[r2SCAN meta-GGA] cubic MgTi₂O₄: length of lattice vector a = 8.462 angstrom, crystallographic density D_x = 4.035 g/cm^3, nearest-neighbor distance averaged over all atoms = 1.979 angstrom, minimum first-shell distance around Ti = 2.050 angstrom, first-shell Ti bond distance (max.) = 2.050 angstrom; vs observed: a = 8.474 Å (spinel, powder), density 4.05 g/cm³ (spinel, pycnometry)
[r2SCAN meta-GGA] monoclinic LaHO₂ (No. 11), -4.5% biaxial strain in the (001) plane: first-shell H bond distance (max.) = 0.966 angstrom, (001) out-of-plane strain = 3.823 %
[GW (G0W0 from PBE)] Ba2ZrTiO6 (Fm-3m): calculated electronic band gap = 3.8 eV; vs observed: Ba2ZrTiO6 (alloy, Pm-3m): band gap 3.3 eV (diffuse reflectance)
[DFT (PBEsol)] trigonal SrBi₂O₆ (No. 162), +3% uniaxial strain along [0001]: mean transverse strain ε_trans = -0.527 %
[PET-OMat-S (machine-learned potential)] NiCu (P4/nmm): ΔH_f = 0.0 eV per atom
[DFT (PBEsol)] NiIrGe (P4/nmm): near-Fermi-level density of states (DOS, window half-width ≈ 0.2 eV) = 0.894 states/eV per atom
[DFT (PBE)] orthorhombic Na₅LiS₆ (No. 38): conduction-band effective mass = 0.34 m0
[DFT (PBEsol)] tetragonal Sr₆N₂PSb (No. 123): bulk elastic modulus = 52 GPa
[DFT (PBE)] AgZn3B (P6/mmm), at 6 GPa: atomic volume = 13 Å^3/atom
[DFT (PBE)] In4ISe2S (Cm): near-Fermi-level density of states (DOS, window half-width ≈ 0.2 eV) = 0.503 states/eV per atom
[DFT (PBEsol)] tetragonal Fe₆PtCu (No. 123): near-Fermi-level density of states (DOS, window half-width ≈ 0.2 eV) = 1.220 states/eV per atom, spin polarization near E_F = -21.26 %, maximum site-projected spin moment = 2.482 μ_B
[DFT (PBE)] trigonal CaSc₂Si₂O₈ (No. 165), -0.8% biaxial strain in the (0001) plane: (0001) out-of-plane strain = 0.848 %
[rev-vdW-DF2] hexagonal WMo₃Te₈ (No. 187), -2.4% biaxial strain in the (0001) plane: total energy per atom referenced to zero strain = 14.80 meV/atom, ⟨σ_∥⟩ (tension positive) = -3.977 GPa
[PET-MAD-S 1.6 (machine-learned potential)] tetragonal GeBiGaSe₄ (No. 119) (remark: without LO-TO splitting): ω_max(Γ) = 228 cm^-1
[rev-vdW-DF2] trigonal W₂Mo₂SeTe₇ (No. 156), +1% biaxial strain in the (0001) plane: (0001) out-of-plane strain = -0.520 %
[PBE+D3(BJ)] ferroselite (iron diselenide): atomic volume = 16 Å^3/atom; vs observed: volume 16.52 Å³/atom (198 K, diffraction)
[DFT (PBE)] monoclinic Hf₂S₃O (No. 4), -1.6% biaxial strain in the (100) plane: atomic volume = 19 Å^3/atom
[PW91] C14 NbCo₂ (No. 194): magnetization M = 0.3 Bohr magnetons per atom
[PET-OMAD-S (machine-learned potential)] anti-CdI2-type ditungsten carbide: ΔH_f = 0.0 eV per atom; vs observed: formation enthalpy -26.4 kJ/mol (298 K)
[PBE+U] orthorhombic RbCoAsO₄ (No. 33): maximum site-projected spin moment = 2.700 μ_B
[HSE06@PBE] monoclinic SrLa₂P₂Cl₂ (No. 9), +0.5% biaxial strain in the (001) plane: calculated electronic band gap = 1.9 eV
[DFT (PBE)] cubic TiNb₃Li₄ (No. 229), -2% biaxial strain in the (111) plane: near-Fermi-level density of states (DOS, window half-width ≈ 0.2 eV) = 0.516 states/eV per atom
[r2SCAN meta-GGA] tetragonal La₃Ni₂B₂N₃ (No. 139), -2.4% biaxial strain in the (001) plane: (001) out-of-plane strain = 2.905 %
[GFN1-xTB (tight binding)] trigonal PbSi₃C₄ (No. 156): atomic volume = 13 Å^3/atom
[MACE-MPA-0 (machine-learned potential)] cubic NaSr₂O₆Br (No. 225): atomic volume = 13 Å^3/atom
[DFT (PBEsol)] tetragonal CoCu (No. 123): near-Fermi-level density of states (DOS, window half-width ≈ 0.4 eV) = 1.049 states/eV per atom, spin polarization near E_F = -66.10 %, maximum site-projected spin moment = 1.645 μ_B
[DFT (PBEsol)] rhombohedral Rb₂TeCl₃I₃ (No. 160), on the lattice of Cs2TeCl3I3: conduction-band effective mass = 0.47 m0
[revPBE] hexagonal TiSiC₂ (No. 186): hole conductivity effective mass (directional harmonic mean) = 0.683 m0
[DFT-LDA] tetragonal FeAl₂ (No. 139), on the lattice of RuAl2 (remark: doubtful): near-Fermi-level density of states (DOS, window half-width ≈ 0.2 eV) = 0.245 states/eV per atom
[SCAN] cubic LiMgAuSn (No. 216): near-Fermi-level density of states (DOS, window half-width ≈ 0.2 eV) = 0.131 states/eV per atom
[SCAN] tetragonal SrNi₂As₂ (No. 139), on the lattice of SrCr2As2: near-Fermi-level density of states (DOS, window half-width ≈ 0.2 eV) = 0.843 states/eV per atom
[MACE-MPA-0 (machine-learned potential)] BaSrTi2O6 (R3m) (remark: without LO-TO splitting): ω_max(Γ) = 790 cm^-1